r2SCAN meta-GGA predicts that WC-type MoP has an average volume per atom of 14.4 Å3/atom. When it is measured, the volume is 14.35 Å³/atom (diffraction). r2SCAN meta-GGA gives orthorhombic TiVN (Pmn21) an average volume per atom of 11.2 Å3/atom. r²SCAN+rVV10 gives SrZn2O3 (Immm) an average volume per atom of 12.2 Å3/atom. r2SCAN meta-GGA gives monoclinic Y2Ru (P21/m) (non-spin-polarized) an average volume per atom of 24.2 Å3/atom.